DFT-PBEsol predicts that Ca$_{2}$OSe (space group I$\bar{4}$2d, tetragonal) has a calculated band gap of 2.69 eV. PET-OMat-S (machine-learned potential) gives B20 CoSi (space group P213) (-1.2% uniaxial strain along [110]) (remark: without LO-TO splitting) a highest zone-center phonon frequency of 434 cm-1. Experiment gives unstrained CoSi (P213) a highest zone-centre phonon of 420 cm⁻¹ (single crystal, infrared reflectivity). PET-OMat-S (machine-learned potential) gives ZrSe (space group P4/nmm, tetragonal) (using the ZrS cell parameters) a lowest optical phonon at the zone centre (negative if imaginary) of 70.49 cm⁻¹. BEEF-vdW gives Cd5STe3Se (space group P1) a calculated band gap of 0.52 eV. DFT-HSE06 gives ordered InP$_{0.5}$As$_{0.5}$ (space group R3m, rhombohedral) a calculated smallest direct gap of 0.771 eV. rev-vdW-DF2 predicts that LuSc$_{3}$Zn$_{2}$In$_{2}$ (space group I4mm, tetragonal) has a density of states within about 0.4 eV of the Fermi level of 0.694 states/eV per atom. DFT-PBEsol predicts that CoPt7 (space group Fm-3m) has a density of 20.25 g/cm³, a mean distance to the nearest neighbour of 2.744 Å, a lattice constant a of 7.760 Å and a mean distance from the Pt site to its 12 nearest neighbours of 2.744 Å. HSE06+BSE predicts that HfSiO4 (space group I41/a) (on the lattice of HfGeO4) has a binding energy of the lowest direct exciton of 0.869 eV, an energy of the lowest bright exciton of 5.654 eV and a refractive index at 589 nm with excitons of 2.050.